K3LiMgTi4Te9 (P3m1) by DFT (r2SCAN) => energy of formation -1.01 eV/atom
Nb₂V₅CrBeB₄(102) surface (P4/mcc), spin-restricted by DFT (r2SCAN) => surface energy 3.36 J/m2
AgSbO₃ (Pn-3) by hybrid DFT (HSE06) => theoretical least direct gap 1.98 eV; vs observed: AgSbO3 (Fd-3m): band gap 2.3 eV (powder, spectroscopic ellipsometry)
Pt2SnVSe6 (P1) by r2SCAN+rVV10 => net moment 0.00 μB/atom
Mg₂InSbN₄ (Pmn2₁) by r2SCANh => volume 13.8 Å³/atom
Cu₂ZrO₅ (Cc) by the learned potential PET-MAD, at its own relaxed structure and not DFT's => volume in a learned potential, at its own relaxed structure 11.32 Å³ per atom, formation energy in a learned potential, at its own relaxed structures -1.612 eV per atom, energy above rivals in a learned potential, at its own relaxed structures 198 meV per atom
Sr3Ca5Mn8O24 (Pmc21) by r2SCAN+U => bulk modulus 191 GPa
CdGeN2 (Pna21) by hybrid DFT (HSE06) => theoretical least direct gap 2.30 eV, density 6.77 g/cm³, energy above competing phases 59 meV/atom
Zn₃Mo₂N₄ (R3m), spin-restricted by DFT (r2SCAN) => volume 11.0 Å³/atom
LiAgF₄ (Pbcm) by DFT (r2SCAN) => net moment 0.00 μB/atom
Mn₄GeSe₂ (I4/mmm) by DFT (r2SCAN) => theoretical band gap 0.89 eV
Cs₂Ag₄CdFe₆F₂₆ (Cm) by DFT (r2SCAN) => density 4.56 g/cm³, energy above competing phases 16 meV/atom, cohesive energy 4.03 eV/atom
ZnZrN₂ (I4₁/amd) by DFT (r2SCAN) => volume 11.6 Å³/atom
Mn₂Ir (Cmcm) by PBEsol+DMFT at 600 K with a fixed double counting => magnetic ions' share of the states at the poorer edge of the gap by DMFT, taken as 0 if there is no gap or a wide band sets it 0.00 %, mean lasting moment of the Mn atoms by DMFT 3.40 μB
InMoO₃ (P2₁/m) by DFT (r2SCAN) => volume 16.0 Å³/atom
CaRuSb₂Te₆ (Pmn2₁) by DFT (r2SCAN) (remark: the magnetic order is undecided) => largest atomic moment 0.23 μB, magnetisation 0.01 T, size of the spin polarisation at Fermi level 17 %, lead of parallel spins over the best other order 0.0 meV per magnetic atom
GdCo (I4₁/amd) by DFT (r2SCAN) (remark: not an altermagnet) => spin polarisation of a current along its best direction 0.00 %, largest altermagnetic splitting 0.00 eV, mean altermagnetic splitting 0.000 eV
ErFeC(103) surface (P4₂/mmc) by DFT (r2SCAN) => work function 3.39 eV
Mn₃Se₂S (Cmc2₁) by r2SCAN+rVV10 => net moment 0.00 μB/atom
CuSiO₃ (P-62m) by r2SCAN+U+rVV10 => volume 12.7 Å³/atom; vs observed: CuSiO3 (R-3): volume 15.50 Å³/atom (diffraction)
ordered Hg₀.₅Zn₀.₅O (R-3m) by DFT (r2SCAN) => volume 13.4 Å³/atom
LaMn₂Si₂ (I4/mmm) by DFT (r2SCAN) => bulk modulus 87 GPa
Ba2NiThO6 (R-3m) by hybrid DFT (HSE06) => theoretical band gap 2.63 eV
SrCoSc₂S₆ (C2/m) by DFT (r2SCAN) => volume 23.3 Å³/atom